DFT results

Within AM05, Bi3GaHf2 [#115] is found to have a calculated band gap of 0.00 eV.

titanium monophosphide [#187] was studied in PBEsol (remark: without LO-TO splitting), where its highest-frequency Γ mode without LO–TO splitting equals 355 1/cm.

Within HSE06, Ga3RhBa [#107] is found to have a calculated band gap of 0.00 eV.

Within r²SCAN+SOC, CuMg2Si2 [#127] is found to have a mean atomic volume of 16.4 Å³ per atom.

ScY3O6 [#148] (-1% uniaxial strain along [11-20]) was studied in HSE06, where its calculated band gap equals 6.20 eV.

TiTl2Br6 [#12] was studied in M05-2X, where its calculated E_g^dir equals 5.464 eV.

Within r²SCAN, Al4N2PSb [#8] is found to have an average distance from the Al site to the atoms in its nearest-neighbour shell of 2.018 Å.

Ti2WV2 [#166] was studied in OFR2, where its calculated band gap equals 0.00 eV.

Within r²SCAN, LaZn4 [I4/mmm] is found to have a mean density of states in a window of roughly ±0.2 eV centred on E_F of 0.311 states/eV per atom, a ħω_p (directional average) of 4.921 eV, an ab-plane unscreened plasma frequency of 4.519 eV, a ħω_p,c of 5.641 eV, a ρ_0λ averaged over transport directions of 16.56 10⁻¹⁶ Ω m² and an in-plane ρ_0 × λ (⊥ c) of 19.68 10⁻¹⁶ Ω m².

AsSbOS2 [#129] was studied in rVV10, where its heat of formation equals -0.46 eV atom⁻¹.

AgLiNaSb [#216] was studied in B1WC, where its calculated E_g^dir equals 0.780 eV.

ZnSc2 [#63] was studied in HSE06, where its softest optical mode frequency at q = 0 (negative if unstable) equals 54.01 1/cm.

Pt2Sc3Mg3 [#189] was studied in PET-OMat-S (machine-learned potential), where its mean atomic volume equals 20.6 Å³ per atom.

ordered Sn0.25Ge0.75S [#6] was studied in TASK, where its calculated band gap equals 1.72 eV. In the lab, Sn0.25Ge0.75S (Pnma) shows a band gap of 1.4 eV (nanostructure, diffuse reflectance).

InScS2 [#160] was studied in r²SCAN, where its m_e* equals 0.37 m_e.

LuScGe2O7 [C2] was studied in r²SCAN+D3(BJ) (remark: doubtful: it includes the strain energy of another functional's geometry), where its heat of formation equals -2.83 eV atom⁻¹.

Sr2Ca2Bi2S [I4/mmm] (-1.5% uniaxial strain along [001]) was studied in AM05, where its strain-induced change in total energy equals 1.951 meV per atom and its uniaxial stress σ (positive in tension) equals -1.248 GPa.

Within LDA, fluorite-type nickel disilicide is found to have a softest optical mode frequency at q = 0 (negative if unstable) of 314.6 1/cm.

ZrHf2CN2 [#139] was studied in HSE06 (remark: doubtful: it includes the strain energy of another functional's geometry), where its heat of formation equals -1.59 eV atom⁻¹.

IrRu5CrTi [#38] was studied in PBEsol+DMFT, where its max. long-lived d moment (PM state) equals 0.303 μ_B, its largest unscreened (instantaneous) d-shell local moment equals 2.087 μ_B and its quasiparticle mass enhancement equals 1.215.

monoclinic zinc tungsten oxide (+1.2% uniaxial strain along [001]) was studied in r²SCAN, where its softest optical mode frequency at q = 0 (negative if unstable) equals 86.10 1/cm, its direction-averaged optical dielectric constant equals 4.914 and its directionally averaged long-wavelength refractive index equals 2.217. When unstrained ZnWO4 (P2/c) is measured, the refractive index is 2.19 (single crystal, at 633 nm).

Within PBEsol, NiCu2Zn [P4/mmm] is found to have a mean density of states in a window of roughly ±0.2 eV centred on E_F of 0.275 states/eV per atom, a mean Fermi speed of 6.646 10⁵ m/s, a ħω_p (directional average) of 5.877 eV, an ab-plane unscreened plasma frequency of 6.498 eV, a ħω_p,c of 4.378 eV and a ρ_0λ averaged over transport directions of 11.32 10⁻¹⁶ Ω m².

Within PET-OMat-S (machine-learned potential), Co2CuAl [I4/mmm] is found to have a mean atomic volume of 11.6 Å³ per atom.

CdZnMg2Te4 [#6] was studied in PBEsol (remark: without LO-TO splitting), where its highest-frequency Γ mode without LO–TO splitting equals 260 1/cm.

CuRu2Sc3 [#123] was studied in HSE06 (remark: doubtful: it includes the strain energy of another functional's geometry), where its heat of formation equals -0.64 eV atom⁻¹.

Within MN15-L, ScInN2 [P3m1] is found to have a m_e* of 0.18 m_e.

Zn3Ag2Sc3 [#189] was studied in LDA (remark: doubtful: it includes the strain energy of another functional's geometry), where its heat of formation equals -0.22 eV atom⁻¹.

monoclinic tungstic oxide [#14] (-1% uniaxial strain along [100]) was studied in r²SCAN, where its mean atomic volume equals 13.5 Å³ per atom. In the lab, unstrained WO3 (P21/c) shows a volume of 13.24 Å³/atom (diffraction).

Zn3HgSSe3 [#8] was studied in PBEsol, where its mean atomic volume equals 22.9 Å³ per atom.

CuAuRb2Se2 [#12] was studied in PBEsol, where its mean atomic volume equals 33.5 Å³ per atom.

AgAuCuVTe4 [P222] was studied in HISS, where its mean atomic volume equals 30.6 Å³ per atom.

AgYGe2S4 [#10] was studied in HSE06 (remark: doubtful), where its m_e* equals 0.33 m_e.